Simulation summary

CaTa4O11 [P6322] / DFT (r2SCAN) / static k value 37.6 [experimental value: static permittivity = 52.3 (along c, LCR meter)]